First-principles data

formula & symmetry & case & functional & result & experimental value \\
\hline
triclinic ordered Ag$_2$MgGeTe$_{3.5}$S$_{0.5}$ & P1, no. 1 & - & GGA-PBEsol & E$_f$ -0.24 eV atom⁻¹ & - \\
monoclinic Lu1 O8 Sc1 Ta2 & C2, no. 5 & neutral v$_\text{O}$ (site 2 of 4), 24-atom supercell, referenced to the pure elements & GGA-PBE & E$_{form}$ 5.65 eV & - \\
ZnTlGaO4 & R3m & neutral O vacancy (next to 1 Ga), 28-atom cell, from the pure elements & GGA-PBE & E$_{form}$ 2.38 eV & - \\
wurtzite CdTe(10-10) slab & P6$_3$mc, no. 186 & 8.1 Å thick & WC & computed minimum vertical band gap 1.329 eV & CdTe (P63mc): band gap 1.47 eV (film, UV-Vis absorption) \\
orthorhombic Sc1 Si2 Yb1 & Amm2, no. 38 & (100) biaxial strain ε$_∥$ = +0.75%, ordered-cell indexing & GGA-PBEsol & density of electronic states g(E) within roughly 0.4 eV on either side of the Fermi level 1.486 states/eV per atom & - \\
orthorhombic Cd3 Co1 S3 Se1 & Amm2, no. 38 & - & PET-OMat-S (machine-learned potential) & polycrystalline transverse sound velocity 2.063 km/s; Debye temperature derived from elastic moduli 236.0 K & - \\
monoclinic ordered WGe$_{0.75}$Si$_{1.25}$ & Cm, no. 8 & - & GGA-PBEsol & lattice constant a 8.586 angstrom; b 3.241 angstrom; c-axis lattice parameter 12.57 angstrom & - \\
monoclinic Se1 Te5(100) slab & P2, no. 3 & 17.4 Å thick & HSE06@PBE & valence band maximum below the vacuum level 5.25 eV & - \\